{"compound": "Ga2BiN3", "space_group": "P3m1, trigonal", "method": "DFT-PBE", "atomic volume [Å^3/atom]": 14.4}
{"compound": "BaZnOS", "space_group": "Cmcm", "method": "r2SCAN+D3(BJ)-ATM", "remark": "doubtful: it includes the strain energy of another functional's geometry", "E_form [eV atom⁻¹]": -2.11}
{"compound": "VTiO4", "space_group": "I-4m2, tetragonal", "system": "[001] axis strained by +3.6%, remaining dimensions unchanged", "method": "DFT-PBE", "theoretical VBM–CBM gap [eV]": 0.00}
{"compound": "MoWS2Se2", "space_group": "P-6m2, hexagonal", "system": "+0.5% biaxial strain parallel to (0001)", "lab value": "MoWS2Se2 (alloy, P63/mmc): optical gap 1.74 eV (nanostructure, UV-Vis absorbance)", "method": "GFN1-xTB (tight binding)", "theoretical VBM–CBM gap [eV]": 1.26}
{"compound": "Fe3Co2Ni", "space_group": "P4/mmm", "method": "SevenNet-l3i5 (machine-learned potential)", "atomic volume [Å^3/atom]": 11.5}
{"compound": "cubic perovskite lead hafnate", "system": "under 5 GPa", "method": "revTPSS", "Voigt–Reuss–Hill shear modulus [GPa]": 98.15, "Hill-averaged Young's modulus [GPa]": 253.0, "C11 [GPa]": 397.5, "C12 [GPa]": 101.1, "C44 [GPa]": 74.07}
{"compound": "simple cubic silicon", "lab value": "Si (Fd-3m): volume 20.02 Å³/atom (diffraction)", "method": "DFT-r2SCAN", "atomic volume [Å^3/atom]": 16.1}
{"compound": "delta-titanium hydride", "system": "-0.75% biaxial strain parallel to (110)", "lab value": "unstrained TiH2 (Fm-3m): band gap 0 eV (metallic, no gap)", "method": "DFT-r2SCAN", "theoretical VBM–CBM gap [eV]": 0.00}
{"compound": "fluorite-type PtSn2", "space_group": "Fm-3m", "method": "MACE-MPA-0 (machine-learned potential)", "bulk elastic modulus [GPa]": 84}
{"compound": "NiMn2SnO6", "space_group": "R3", "method": "AM05", "remark": "not the ground state", "largest local spin magnetic moment μ_spin [Bohr magnetons]": 4.134}
{"compound": "IrCuAl", "space_group": "C2/m", "method": "revPBE", "theoretical VBM–CBM gap [eV]": 0.00}
{"compound": "AlGaNP", "space_group": "Pmm2, orthorhombic", "system": "(001)-plane biaxial strain: +2%, cell clamped out of plane", "method": "DFT-PBE", "strain-induced change in total energy [meV/atom]": 9.426, "half-trace of the in-plane stress tensor (compression negative) [GPa]": 4.878}
{"compound": "platinum diselenide", "system": "sheet, strained +4.8% along both in-plane axes", "method": "DFT-PBE", "nearest-neighbor distance averaged over all atoms [Å]": 2.571, "height difference Δz between the highest and lowest atoms [Å]": 2.424, "shortest center-to-vertex distance in the Se coordination polyhedron [Å]": 2.571, "distance from Se to its farthest first-shell neighbor [Å]": 2.571}
{"compound": "In6Se7", "space_group": "P21/m, monoclinic", "system": "+0.8% biaxial strain parallel to (001)", "method": "DFT-r2SCAN", "strain-induced change in total energy [meV/atom]": 0.735, "half-trace of the in-plane stress tensor (compression negative) [GPa]": 0.590}
{"compound": "NbSiC2", "space_group": "P3m1, trigonal", "method": "PET-OMAD-S (machine-learned potential)", "bulk elastic modulus [GPa]": 198}
{"compound": "ordered AlSe0.25S0.75", "space_group": "Pm, monoclinic", "method": "DFT-PBEsol", "bulk elastic modulus [GPa]": 31}
{"compound": "ordered W0.5Mo0.5O2", "system": "sheet", "method": "DFT-PBE", "VBM depth below vacuum [eV]": 6.54}
{"compound": "MoWCr2N4", "space_group": "P3m1, trigonal", "system": "-1.2% biaxial strain parallel to (0001)", "method": "DFT-PBEsol", "remark": "doubtful", "near-Fermi-level density of states (DOS, window half-width ≈ 0.4 eV) [states/eV per atom]": 0.570, "strain-induced change in total energy [meV/atom]": 6.288, "half-trace of the in-plane stress tensor (compression negative) [GPa]": -9.277}
{"compound": "CuPt-ordered GaP0.5As0.5", "space_group": "R3m, rhombohedral", "system": "-1.5% biaxial strain parallel to (11-20)", "method": "PET-OMat-S (machine-learned potential)", "atomic volume [Å^3/atom]": 21.8}
{"compound": "TaWSe3Te", "space_group": "P3m1, trigonal", "system": "+1.2% biaxial strain parallel to (0001)", "method": "rev-vdW-DF2", "atomic volume [Å^3/atom]": 22.9}
{"compound": "Chevrel-phase PbMo6S8", "system": "-1.5% biaxial strain parallel to (0001)", "lab value": "unstrained PbMo6S8 (R-3): volume 18.63 Å³/atom (diffraction)", "method": "GFN1-xTB (tight binding)", "atomic volume [Å^3/atom]": 19.4}
{"compound": "ordered ZnS0.5Se0.5", "space_group": "R-3m, rhombohedral", "method": "PET-OMat-S (machine-learned potential)", "atomic volume [Å^3/atom]": 18.0}
{"compound": "Nb2ZrHf3N6", "space_group": "P3m1, trigonal", "method": "PET-MAD-S 1.6 (machine-learned potential)", "bulk elastic modulus [GPa]": 225}
{"compound": "Hg4S2SeTe", "space_group": "P3m1", "system": "-2% biaxial strain in the (11-20) plane", "method": "DFT-PBE", "strain perpendicular to the (11-20) plane [%]": 2.315}